[SevenNet-l3i5 (machine-learned potential)] ordered MgSe0.5S0.5 [#115], uniaxially strained by -3% along [100]: volume per atom = 24.7 Å³/atom
[HSE06+D3] WMo2S2Se4 [Cm], -1.2% biaxial strain in the (001) plane: volume per atom = 19.1 Å³/atom
[DFT-LDA] Ta2W3Mo2 [R-3m]: volume per atom = 15.8 Å³/atom
[PET-OMAD-S (machine-learned potential)] YRh2Zn3 [#191]: volume per atom = 16.1 Å³/atom
[DFT (PBEsol)] LuScSi [I4/mmm], -1% biaxial strain in the (001) plane: volume per atom = 20.7 Å³/atom
[rev-vdW-DF2] Si9C7 [R3m], at 1 GPa: volume per atom = 11.6 Å³/atom
[DFT (PBEsol)] Zr2TiMoN4 [#10], biaxially strained by -1.5% in the (100) plane: volume per atom = 10.5 Å³/atom
[rev-vdW-DF2] BGa2Sb3As6 [#156]: volume per atom = 26.2 Å³/atom
[DFT (PBEsol)] LuV4Cu3O12 [#204] (remark: doubtful): volume per atom = 9.4 Å³/atom
[r2SCAN meta-GGA] Cs2CdF4 [#139]: volume per atom = 21.1 Å³/atom
[HSE06 hybrid DFT] PbAg2GeO4 [#23], at 16 gigapascals (remark: doubtful): volume per atom = 13.0 Å³/atom
[rMS-RPBEl] K2NiF4-type Ca2SiO4 [I4/mmm]: volume per atom = 11.0 Å³/atom [experiment: Ca2SiO4 (P21/c): volume = 12.32 Å³/atom (diffraction)]